r²SCAN gives MgO2 (Pa-3) (-1.5% uniaxial strain along [001]) (remark: without LO-TO splitting) a highest optical phonon frequency at Γ of 913 1/cm. As measured, unstrained InSe (gamma (layered), R3m) has a highest zone-centre phonon of 227 cm⁻¹ (Raman). r2SCAN+D3(BJ) gives rhombohedral indium monoselenide (+3.38% shear strain between [1-100] and [11-20]) (remark: without LO-TO splitting) a highest optical phonon frequency at Γ of 228 1/cm. GGA-PBEsol gives IrRu3GeSi3 (R3) (remark: without LO-TO splitting) a highest optical phonon frequency at Γ of 429 1/cm. In the lab, unstrained CsCuC2 (P42/mmc) shows a highest zone-centre phonon of 1945 cm⁻¹ (powder, Raman). r²SCAN gives CsCuC2 (P42/mmc) (+1.5% uniaxial strain along [110], other dimensions held) (remark: without LO-TO splitting) a highest optical phonon frequency at Γ of 1961 1/cm.